intermetallic Zr2InMg in #123 was studied in PET-OMAD-S (machine-learned potential), where its ΔH_f equals -0.15 eV/atom. CdHg3Te4 in P-4m2 was studied in r2SCAN meta-GGA, where its atomic volume equals 35.5 Å3/atom. Ti3MoCu2 in P-3m1 was studied in EAM (force field), where its wavenumber of the lowest-lying optical phonon at the Brillouin zone centre (negative if imaginary) equals 88.76 cm-1. CdZn4S3Te2 in #44 was studied in r2SCAN meta-GGA, where its direction-averaged hole mass m_h (harmonic mean) equals 0.538 m₀. Within r2SCAN meta-GGA, intermetallic Ba2SrMg in #216 (remark: doubtful) is found to have a density of states within about 0.2 eV of the Fermi energy of 0.948 states/eV per atom and a mean magnitude of the group velocity on the Fermi surface of 2.522 10⁵ m/s. Within HSE06+D3(BJ), Ti2Mo2S5Se3 in P3m1 (+2.25% shear strain between [11-20] and [1-100]) is found to have a density of states within about 0.4 eV of the Fermi energy of 0.110 states/eV per atom, a strain energy of 1.992 meV per atom and a shear stress of 1.576 GPa. Within r2SCAN meta-GGA, the yttrium zirconium niobium oxide YZr2NbO8 in #82 is found to have a calculated band-gap energy of 3.82 eV. Within r2SCAN meta-GGA, the cesium potassium sodium selenide CsKNa2Se2 in #99 is found to have a calculated lowest direct band-gap energy E_dir of 2.596 eV. Within DFT-LDA, ZrSbSe in #71 is found to have a wavenumber of the lowest-lying optical phonon at the Brillouin zone centre (negative if imaginary) of 83.33 cm-1. Within GFN1-xTB (tight binding), monoclinic Ga2O3 (at 5 GPa) is found to have an atomic volume of 10.8 Å3/atom. As measured, Ga2O3 (C2/m) at ambient pressure has a volume of 10.44 Å³/atom (273 K, diffraction). LaLuNSeF in #12 was studied in DFT (PBEsol), where its mean electronic dielectric constant ε_∞ equals 6.094 and its n_∞ (orientational average) equals 2.469. Within DFT (PBEsol), Ge4S3Te in C2/m is found to have a Voigt–Reuss–Hill shear modulus of 44.03 GPa, a Young's modulus (Voigt–Reuss–Hill average) of 108.1 GPa, a Poisson's ratio (Hill) of 0.228, a polycrystalline longitudinal sound velocity of 4.914 km s⁻¹, a polycrystalline transverse sound velocity of 2.917 km s⁻¹ and an elastic-constant Debye temperature T_D of 350.6 K. Within PBEsol+DMFT, intermetallic Nb10SnPb in #12 is found to have a maximum dynamically screened moment of a d shell in the paramagnetic state of 0.135 μ_B, a largest unscreened (instantaneous) d-shell local moment of 1.752 μ_B and a quasi-particle mass in units of the bare band mass of 1.115. GaAl3As2PSb in #6 ((001) plane strained biaxially by -0.5%) was studied in PET-OMAD-S (machine-learned potential), where its wavenumber of the lowest-lying optical phonon at the Brillouin zone centre (negative if imaginary) equals 48.20 cm-1. Within DFT (PBEsol), Al4BAs3Sb2 in #8 is found to have an atomic volume of 23.0 Å3/atom. intermetallic WCu2In in #123 was studied in HSE06 hybrid DFT, where its compression modulus equals 154 GPa. delafossite LuAgO2 in R-3m was studied in SevenNet-0 (machine-learned potential), where its frequency of the highest optical mode at Γ in the computed cell equals 633.8 cm-1. KSnFI2 in #11 was studied in rVV10, where its compression modulus equals 17 GPa. L-Mg2NF (at 5 GPa) was studied in DFT (PBEsol), where its calculated lowest direct band-gap energy E_dir equals 2.423 eV. the magnesium yttrium nitride MgY3N in #221 was studied in PET-MAD-S 1.6 (machine-learned potential), where its Voigt–Reuss–Hill shear modulus equals 52.47 GPa, its Young's modulus (Voigt–Reuss–Hill average) equals 127.3 GPa, its C11 equals 134.5 GPa, its C12 equals 43.51 GPa, its C44 equals 57.70 GPa and its Poisson's ratio (Hill) equals 0.213. Within MACE-MPA-0 (machine-learned potential), the titanium platinum phosphide TiPt5P in #123 is found to have a ΔH_f of -0.70 eV/atom. SrZn2Cl4F2 in #12 was studied in AM05, where its average electron effective mass equals 0.45 m₀. the aluminum oxide Al2O3 in #194 (at 12 GPa) was studied in DFT-LDA, where its atomic volume equals 8.4 Å3/atom. Experiment gives Al2O3 (R-3c) at ambient pressure a volume of 8.48 Å³/atom (diffraction). Within r2SCAN meta-GGA, PoO2 in #225 is found to have a calculated lowest direct band-gap energy E_dir of 3.392 eV.